{"compound": "rhombohedral AgCu3Al intermetallic", "space_group": "R3m, No. 160", "method": "DFT-PBE", "density of states within about 0.2 eV of the Fermi energy [states/eV per atom]": 0.304, "direction-averaged ωp [eV]": 7.099, "intraband plasma energy for polarisation parallel to the basal plane [eV]": 7.136, "Drude plasma energy ħω_p along the c axis [eV]": 7.026, "ρ0λ averaged over transport directions [10⁻¹⁶ Ω m²]": 9.743, "ρλ figure of merit for basal-plane transport [10⁻¹⁶ Ω m²]": 9.164}
{"compound": "monoclinic Cd3ZnTe4 (cadmium zinc telluride)", "space_group": "Cm, No. 8", "system": "(001) in-plane biaxial strain of -3%", "method": "HSE06@PBE", "computed minimum direct band gap [eV]": 1.437}
{"compound": "monoclinic Li2TaNbO6 (lithium tantalum niobium oxide)", "space_group": "C2/m, No. 12", "system": "+1.2% axial strain in the [100] direction", "method": "HSE06@PBE", "computed electronic band gap [eV]": 5.75}
{"compound": "hexagonal LiFeN (lithium iron nitride)", "space_group": "P63mc, No. 186", "system": "+0.75% axial strain in the [0001] direction", "method": "hybrid DFT (HSE06)", "computed electronic band gap [eV]": 0.95}
{"compound": "tetragonal PbSi2 (lead silicide)", "space_group": "I-4m2, No. 119", "method": "DFT (r2SCAN)", "atomic volume [A^3/atom]": 26.0}
{"compound": "monoclinic Hf2Ni2GeSi3", "space_group": "Pm, No. 6", "method": "DFT-PBE", "density of states within about 0.2 eV of the Fermi energy [states/eV per atom]": 0.545}
{"compound": "cubic diiridium phosphide", "space_group": "Fm-3m, No. 225", "method": "PET-OMat-S (machine-learned potential)", "lowest optical-branch frequency at the BZ center (negative for an imaginary mode) [cm-1]": 172.3}
{"compound": "orthorhombic Cu3Mn intermetallic", "space_group": "Pmmm, No. 47", "system": "(001) in-plane biaxial strain of +3%", "method": "PET-OMat-S (machine-learned potential)", "remark": "doubtful: it relaxed to a cell whose proportions differ from the given one's by over 8%", "energy relative to the unstrained structure [meV per atom]": 11.08, "average in-plane normal stress (+ tensile, − compressive) [GPa]": 4.780}
{"compound": "tetragonal SrPd2As2 (strontium palladium arsenide)", "space_group": "I4/mmm, No. 139", "system": "pressure: 8 GPa", "method": "DFT (LDA)", "unit-cell edge length a [Å]": 4.211, "c-axis lattice parameter [Å]": 9.996, "crystallographic density Dx [g/cc]": 8.439, "mean nearest-neighbour distance [Å]": 2.598, "distance from palladium to the closest atom in its first coordination shell [Å]": 2.469, "maximum distance from Pd to its first-shell neighbors [Å]": 2.469, "expt.": "SrPd2As2 (ThCr2Si2-type, collapsed tetragonal, I4/mmm) at ambient pressure: a = 4.376, c = 10.167 Å (powder XRD)"}
{"compound": "cubic MgRu2 intermetallic", "space_group": "Fd-3m, No. 227", "method": "DFT-PBE", "density of states within about 0.2 eV of the Fermi energy [states/eV per atom]": 1.301, "spin polarisation near the Fermi level [%]": 4.25, "largest on-site spin moment [μB]": 0.438}
{"compound": "orthorhombic dicobalt silicide", "system": "magnetic ordering: ferromagnetic", "method": "r2SCAN+rVV10", "computed electronic band gap [eV]": 0.00, "expt.": "Co2Si (Pnma): band gap 0 eV (metallic, no gap)"}
{"compound": "AgAlSeTe", "space_group": "Cc", "system": "-1.2% biaxial strain in the (001) plane", "method": "DFT-PBE", "maximum distance from Ag to its first-shell neighbors [Å]": 2.790, "(001) out-of-plane strain [%]": 1.617}
{"compound": "chalcopyrite copper gallium selenide", "method": "PET-OMat-S (machine-learned potential)", "lowest optical-branch frequency at the BZ center (negative for an imaginary mode) [cm-1]": 59.53}
{"compound": "orthorhombic chromium(III) arsenate", "space_group": "Pnma, No. 62", "method": "PBE+U", "largest on-site spin moment [μB]": 2.940}
{"compound": "La2YAl3O9", "space_group": "Cmmm", "system": "+1.6% biaxial strain in the (001) plane", "method": "DFT-PBEsol", "unit-cell edge length a [Å]": 5.378, "lattice constant b [Å]": 16.12, "c-axis lattice parameter [Å]": 3.699, "crystallographic density Dx [g/cc]": 6.129, "mean nearest-neighbour distance [Å]": 2.030, "distance from aluminum to the closest atom in its first coordination shell [Å]": 1.850}
{"compound": "tetragonal Ca3Ti2SnO9 (calcium titanium tin oxide)", "space_group": "P4/mmm, No. 123", "method": "DFT-PBEsol", "crystallographic density Dx [g/cc]": 4.447, "mean nearest-neighbour distance [Å]": 2.085, "unit-cell edge length a [Å]": 3.910, "c-axis lattice parameter [Å]": 11.69, "mean distance d_avg of the 12 nearest atoms from the Ca site [Å]": 2.763}